First-principles data

Task: estimate the HSE06 result for Cu3PtNi2 (P3m1).
Answer: density of states within about 0.2 eV of the Fermi level 0.253 states/eV per atom, spin polarisation near the Fermi level -6.73 % and largest spin moment on one atom 1.111 μB

Q: What does r2SCAN give for SnCu₂ (P3̄m1) (on the lattice of Cu2Al)?
A: The density of states within about 0.2 eV of the Fermi level is 0.278 states/eV per atom.

Task: estimate the GAM result for PtV₂S₂Se₄ (P3m1).
Answer: density of states within about 0.2 eV of the Fermi level 0.515 states/eV per atom, spin polarisation near the Fermi level 74.53 % and largest spin moment on one atom 1.619 μB

Task: estimate the optB88-vdW result for AlAg₂ (I4/mmm).
Answer: density of states within about 0.2 eV of the Fermi level 0.247 states/eV per atom and mean Fermi velocity 11.26 10⁵ m/s

Q: What does r2SCAN give for L10 NiPt (P4/mmm)?
A: The density of states within about 0.2 eV of the Fermi level is 1.018 states/eV per atom, the mean Fermi velocity is 4.144 10⁵ m/s, the spin polarisation near the Fermi level is -62.90 % and the largest spin moment on one atom is 0.956 μB.
In experiments on Ni0.5Pt0.5 (alloy, Fm-3m), the ordered moment is 0.28 μB (for Ni, magnetic diffuse neutron scattering).

Task: estimate the HSE06 result for Mg2HfZrAu4 (P4/mmm).
Answer: density of states within about 0.2 eV of the Fermi level 0.420 states/eV per atom

Task: estimate the HSE12s result for AuMnHf₂ (P4/mmm) (on the lattice of Hf2MoAu).
Answer: density of states within about 0.2 eV of the Fermi level 0.509 states/eV per atom and mean Fermi velocity 4.184 10⁵ m/s

Q: What does PBEsol+SOC give for PbNb₂ (I4/mmm)?
A: The density of states within about 0.2 eV of the Fermi level is 0.478 states/eV per atom and the mean Fermi velocity is 4.275 10⁵ m/s.